Computed values

rhombohedral Ag2Au [No. 166] by revPBE -> density of states within about 0.2 eV of the Fermi energy 0.275 states/eV per atom, ⟨v_F⟩ 13.13 10⁵ m/s
rock-salt ScS [Fm-3m] by LDA -> average volume per atom 16.5 A^3/atom; vs experiment: volume 17.23 Å³/atom (diffraction)
tetragonal TiTaRe2 [No. 99] by PET-OMat-S (machine-learned potential) -> lowest zone-centre optic mode frequency (negative when imaginary) 115.2 cm⁻¹
tetragonal ZrS [No. 129], sheared by +2.25% between the [100] and [001] axes by r²SCAN (remark: doubtful: the cells may differ in a second way, such as a distortion that only some of them made, so their differences needn't come from the stated change) -> density of states within about 0.2 eV of the Fermi energy 0.503 states/eV per atom, ⟨v_F⟩ 4.669 10⁵ m/s, Drude plasma energy ħω_p averaged over directions 4.743 eV, mean ρ_0 × λ over crystal directions 13.37 10⁻¹⁶ Ω m², strain energy -4.431 meV atom⁻¹, shear stress component -0.448 GPa